Calculated properties

O3 Te1 (C2/c, No. 15) by r²SCAN => calculated band gap 2.06 eV; vs lab value: O3 Te1 (R-3c): optical gap = 3.1 eV (at an unstated temperature, by diffuse reflectance)
Lu2 Os1 Re1 Ru8 Sn5 Ta3 (P1, No. 1) by r²SCAN => calculated band gap 0.00 eV
CaGaSb2 (calcium gallium antimonide) (Pmc2_1, No. 26) by r²SCAN => calculated band gap 0.00 eV
Al2SiO5 (Pnnm) by HSE => calculated band gap 6.85 eV; vs lab value: band gap = 9.2 eV (andalusite, 300 K, normal-incidence specular reflectance)
LaAg3Sb2 (lanthanum silver antimonide) (I4/mmm, No. 139) by r²SCAN+rVV10 => calculated band gap 0.00 eV
CaYNiF7 (calcium yttrium nickel fluoride) (Pmn2_1, No. 31) by r²SCAN+U => calculated band gap 5.38 eV
griceite (LiF) by HSE => calculated band gap 11.79 eV; vs lab value: band gap = 13.7 eV (single crystal, optical absorption)
Ta3Te (tantalum telluride) (C2/m, No. 12) by r²SCAN => calculated band gap 0.00 eV
W-Mn-Co compound WMnCo2 (P2_1/m, No. 11) by r²SCAN => calculated band gap 0.00 eV
Tm3Y13O24 (P1) by HSE (remark: 4f levels left out) => calculated band gap 5.60 eV
Ni4AgZn4Al (P4/mmm) by HSE => calculated band gap 0.00 eV
Mn-Pd compound MnPd2 (P-3m1, No. 164) by r²SCAN => calculated band gap 0.00 eV
AlW3N5 (aluminum tungsten nitride) (Pmn2_1, No. 31) by HSE => calculated band gap 0.00 eV
K4Re2OCl10 (I4/mmm) by HSE => calculated band gap 2.63 eV
Ba1 Cu1 S1 Se1 (Cmce, No. 64) by HSE => calculated band gap 1.64 eV
K2NaScO3 (potassium sodium scandium oxide) (Cmme, No. 67) by r²SCAN => calculated band gap 3.40 eV